Calculated properties

* Mg2AgAlTe4 in I-42m: DD-r2SCANH calculated Eg^dir 3.028 eV
* Zr3GeO8 in I-42m, at 1.5 GPa: TASK calculated Eg^dir 5.477 eV
* CO2 in P42/mnm: DFT-r2SCAN calculated Eg^dir 7.785 eV
* LaAuO2 in Pnnm, +1.5% biaxial strain in the (010) plane: DFT-r2SCAN calculated Eg^dir 2.742 eV
* SrPbSSe in R3m, on the lattice of SrCaSSe: B1WC calculated Eg^dir 2.246 eV
* Zn2Hg2Se3S in Pm: DFT-HSE06 calculated Eg^dir 1.044 eV, optical transition energy (median) 5.713 eV
* CaV2O6 in C2/m, -0.5% uniaxial strain along [010]: DFT-HSE06 calculated Eg^dir 4.640 eV, strain energy per atom 0.205 meV atom⁻¹, applied uniaxial stress (σ > 0 for tension) -0.759 GPa
* C4H4TlI3N2 in P-1, +1.5% uniaxial strain along [010]: PBE0+SOC calculated Eg^dir 3.451 eV
* C13H12N2O2 in P-1, +0.8% biaxial strain in the (001) plane: DFT (LDA) calculated Eg^dir 2.217 eV
* In3Al2P5 in R3m, -1% biaxial strain in the (11-20) plane: GW (G₀W₀@PBEsol) calculated Eg^dir 1.859 eV [experiment: In3Al2P5 (alloy, P63mc): band gap 2.23 eV (nanostructure, 300 K, photoluminescence)]
* RbLiH2Br2Cl2 in C2, +2.4% uniaxial strain along [010], other dimensions held: DFT-HSE06 calculated Eg^dir 5.646 eV, orientationally averaged effective hole mass (harmonic average) 1.823 m_e
* Li3PSe4 in Pmn21, -2.4% biaxial strain in the (010) plane: DFT-HSE06 calculated Eg^dir 2.937 eV, strain energy per atom 3.523 meV atom⁻¹, half-trace of the in-plane stress tensor (compression negative) -1.016 GPa
* Hf4SnS10 in C2/m: revPBE0 calculated Eg^dir 2.722 eV
* K2NaYCl6 in R-3, +3% biaxial strain in the (0001) plane: LC-ωPBE calculated Eg^dir 11.86 eV, optical transition energy (median) 16.88 eV
* Ba4PbSeI2 in P2/m: TASK calculated Eg^dir 0.616 eV
* Rb3TaS4 in I-43m, on the lattice of Rb3TaSe4: rMGGAC calculated Eg^dir 3.385 eV